{"compound": "Mo1 Si2 Zr1", "space_group": "R-3m, no. 166", "method": "DFT-PBEsol", "remark": "without LO-TO splitting", "highest zone-center phonon [cm⁻¹]": 364}
{"compound": "RuNi", "space_group": "R-3m", "method": "DFT-PBEsol", "remark": "without LO-TO splitting", "highest zone-center phonon [cm⁻¹]": 249}
{"compound": "TaWNb2", "space_group": "Fm-3m", "method": "PET-MAD-S 1.6 (machine-learned potential)", "remark": "without LO-TO splitting", "highest zone-center phonon [cm⁻¹]": 185}
{"compound": "wurtzite cadmium monosulfide", "method": "DFT-PBE", "remark": "without LO-TO splitting", "highest zone-center phonon [cm⁻¹]": 282, "observed": "CdS (F-43m): highest zone-centre phonon 246 cm⁻¹ (film, 4.1 nm, 100 K, in situ resonant Raman)"}
{"compound": "antifluorite Na2Se", "space_group": "Fm-3m", "method": "DFT-PBEsol", "remark": "without LO-TO splitting", "highest zone-center phonon [cm⁻¹]": 181}
{"compound": "Ga1 In2 Sb3", "space_group": "I-4m2, no. 119", "method": "DFT-PBEsol", "remark": "without LO-TO splitting", "highest zone-center phonon [cm⁻¹]": 200}
{"compound": "Lu", "space_group": "P63/mmc", "system": "-1% uniaxial strain along [0001]", "method": "PET-OMAD-S (machine-learned potential)", "remark": "without LO-TO splitting", "highest zone-center phonon [cm⁻¹]": 116}
{"compound": "Cd2 Mg1 Se3", "space_group": "P3m1, no. 156", "method": "PET-OMAD-S (machine-learned potential)", "remark": "without LO-TO splitting", "highest zone-center phonon [cm⁻¹]": 282}